DFT results

1. Tl₂Te₂O₇ in P1: r2SCAN meta-GGA density 7.98 g/cm3, decomposition energy (negative if stable) 78 meV/atom, cohesive energy E_c 3.53 eV/atom
2. ordered Cd₀.₅Zn₀.₅Se₀.₅S₀.₅ in P3m1: r²SCAN+rVV10 cell volume per atom 23.7 Å^3/atom
3. Li₂HfPt₂Au(110) surface in P4/mmm: r2SCAN meta-GGA work function Φ 3.96 eV
4. Y2WO6 in P2/c: r2SCAN meta-GGA density 6.79 g/cm3, decomposition energy (negative if stable) -52 meV/atom, cohesive energy E_c 7.02 eV/atom; vs measured: Y2WO6 (P21/m): density 6630 kg/m³
5. MgNi₂H₄ in Cmcm: DFT (PBEsol) net magnetic moment μ 0.00 μB/atom
6. Na₂LiBe₂F₇ in P4̄2₁m: r2SCAN meta-GGA elastic shear modulus 17 GPa, Young's modulus 44 GPa
7. SbSiTe₃ in P3̄1m: HSE06+D3 theoretical E_gap 0.51 eV; vs measured: SbSiTe3 (R-3): band gap 0.6 eV (powder, optical absorption edge)
8. Dy₄VMn₃BeB₁₅ in Pm, double counting: fixed, bands: r2scan, kelvin: 300: r²SCAN+DMFT at 300 K with a fixed double counting, paramagnetic, with an assumed rate for phonons DMFT resistivity in the paramagnetic state at room temperature 352 micro-ohm cm
9. HfZr₂O₃(112̄0) surface in P6̄2m: r2SCAN meta-GGA γ_surf 1.80 J/m^2
10. Ca₂Pd₆C in Fm3̄m: phonons alone in r²SCAN, at 300 K r2SCAN electron mean free path at room temperature 32.1 nm
11. Ba₃Ir₂O₉ in P6̄m2: HSE06 hybrid DFT cell volume per atom 15.0 Å^3/atom
12. AgAlTeSe in I212121, (011) surface: r²SCAN+rVV10 γ_surf 0.44 J/m^2
13. Li₃Rh in Fm3̄m: r²SCAN, intrinsic part, bands filled at 300 K spin-Hall conductivity (SHC) at the r²SCAN level 539 ħ/e S/cm, unconventional spin Hall conductivity (r²SCAN, spin polarisation along the spin flow) 0 ħ/e S/cm
14. Ni3PtSi4 in P21/m: r2SCAN meta-GGA incompressibility 184 GPa
15. Ga₈Sn₃Te₁₇ in P4: r²SCAN+rVV10 elastic shear modulus 19 GPa, Young's modulus 45 GPa
16. LaScSb₂ in R3̄m: r2SCAN meta-GGA net magnetic moment μ 0.00 μB/atom
17. MnNi₄Ga₃ in R3̄m: Meep, on r²SCAN dense-line contrast of the mask 94.7 %, best focus (BF) difference between two pitches on the photomask 5.9 nm
18. Fe₅CoB₂ in Pmmm: r2SCAN meta-GGA largest atom-resolved magnetic moment 3.00 Bohr magnetons, magnetisation μ_0M 2.13 T, absolute spin polarisation at the Fermi level 9 %, ferromagnetic stabilization energy relative to the lowest competing magnetic order 21 meV per magnetic atom
19. Hf₃Ta₂Si₃B in P6₃/mcm: r2SCAN meta-GGA ΔH_f -0.84 eV/atom
20. chalcopyrite ZnSiSb₂, temperature: 300: r2SCAN meta-GGA r2SCAN BTE lattice thermal conductivity along c at room temperature 19.80 W m⁻¹ K⁻¹
21. elpasolite Cs₂KCrF₆(100) surface: r2SCAN meta-GGA γ_surf 0.44 J/m^2
22. 3R-TaS2 in R3m: r2SCAN meta-GGA width of the transparency window above the lowest plasmon 0.78 eV, spectral bandwidth of optical hyperbolicity 0.71 eV, chroma √(a*² + b*²) 8, color coordinate L* 55, a* 3, b* -7
23. Lu₂Br₅F in C2, temperature: 300: Boltzmann equation in PET-MAD, on a structure that the potential relaxed and DFT didn't ratio of coherences' conductivity κ_C to total lattice thermal conductivity at room temperature (Boltzmann equation, machine-learned force field) 14.16 %, proportion of heat-carrying phonon scattering due to 4-phonon interactions at room temperature (Peierls-Boltzmann equation, machine-learning force field) 21.9 %, phonon mean free path at 50% cumulative lattice thermal conductivity at room temperature (BTE, machine-learning potential) 29.4 nm, a-axis lattice thermal conductivity at room temperature (BTE, machine-learned potential) 0.64 W m⁻¹ K⁻¹, κ_L along b at room temperature (BTE, MLIP) 0.54 W m⁻¹ K⁻¹, lattice thermal conductivity κ_L in the c direction at room temperature from the phonon BTE with a machine learning interatomic potential 0.58 W m⁻¹ K⁻¹
24. Mg₂Ti₈N₁₁ in P1̄: r²SCAN, from the optical spectrum ω_p,intra 3.21 eV
25. PbGe₅O₁₂(0001) surface in P3̄1m: r2SCAN meta-GGA (remark: may be polar) γ_surf 1.70 J/m^2
26. CaLaTiMoO₆ in P2₁: r²SCAN+U incompressibility 178 GPa
27. Ba₂Hf₃O₈ in C2/m: r2SCAN meta-GGA ΔH_f -3.58 eV/atom
28. Hg₂In₄O₂S₅Cl₂ in Pm, gap: HSE06, wavelength: 193, period: 100, width: 30, height: 150: an index that was given by hand (remark: with an index that was given by hand) wire-grid polarizer extinction ratio at 193 nm 49.6 dB, transmittance of the wire-grid polariser at a wavelength of 193 nm 28 %, film refractive index at 193 nm 2.19, k (film, λ = 193 nm) 1.14
29. CrN₂ in P6₃/mmc: r2SCAN meta-GGA κ_ph,a (300 K, r2SCAN BTE) 165.84 W m⁻¹ K⁻¹, BTE-calculated b-direction phonon thermal conductivity κ_ph at room temperature in r2SCAN 165.84 W m⁻¹ K⁻¹, r2SCAN BTE lattice thermal conductivity along c at room temperature 203.99 W m⁻¹ K⁻¹, cutoff MFP giving half of the total lattice thermal conductivity at room temperature by the BTE with the r2SCAN meta-GGA 141.6 nm, directionally averaged lattice thermal conductivity κ_l at room temperature for a monoisotopic composition (Peierls–Boltzmann equation, r2SCAN) 191.32 W m⁻¹ K⁻¹, four-phonon scattering fraction for heat-carrying modes at room temperature from the Boltzmann transport equation with r2SCAN 0.8 %
30. Pd₂HfS₆ in P3̄m1, start: r²SCAN, carriers: electrons: G₀W₀@r²SCAN, with spin-orbit coupling where it matters, at 300 K G0W0 electron density-of-states effective mass 3.09 m0
31. SmEr9Bi2Pt2Sn7Ge3O42 in P-3m1, temperature: 300: r2SCAN meta-GGA directionally averaged lattice thermal conductivity κ_l at room temperature for a monoisotopic composition (Peierls–Boltzmann equation, r2SCAN) 2.39 W m⁻¹ K⁻¹, four-phonon scattering fraction for heat-carrying modes at room temperature from the Boltzmann transport equation with r2SCAN 14.3 %, cutoff MFP giving half of the total lattice thermal conductivity at room temperature by the BTE with the r2SCAN meta-GGA 36.4 nm
32. BSe in R3̄m: optB86b-vdW net magnetic moment μ 0.00 μB/atom